First-principles data

Compound & Space group & System & Method & Result & experimental value \\
\hline
GaAlAs2 & P3m1, no. 156 & +1.5% biaxial strain in the (0001) plane & GGA-PBE & m_e* 0.07 m_0 & - \\
HgInGaTe4 & Aem2, no. 39 & - & PET-MAD-S 1.6+D3(BJ) (machine-learned potential) & shear modulus (VRH average) 16.54 GPa; VRH Young's modulus 41.88 GPa; maximum phonon frequency at Γ (simulation cell) 217.1 1/cm; E − E(I-4 ordering) 15.60 meV per atom & - \\
alpha-bismuth ferrite & - & -1.5% biaxial strain in the (0001) plane & GGA-PBEsol & a-axis length 5.462 angstrom; c-axis lattice parameter 13.82 angstrom; volumetric mass density 8.727 g/cm³; mean distance to the closest neighbouring atom 2.002 angstrom; shortest center-to-vertex distance in the Bi coordination polyhedron 2.312 angstrom; d_max from Bi to its first coordination shell 2.411 angstrom & unstrained BiFeO3 (R3c): density = 8.31 g/cm³ (polycrystal, pycnometer); unstrained BiFeO3 (R3c): a = 5.579, c = 13.869 Å (298 K, diffraction) \\
TiNbAl2 & P4/mmm & - & GGA-PBE & volumetric mass density 4.889 g/cm³; mean distance to the closest neighbouring atom 2.835 angstrom; a-axis length 2.835 angstrom; c-axis lattice parameter 8.226 angstrom; Nb-site bond length averaged over the 12 nearest neighbours 2.872 angstrom & - \\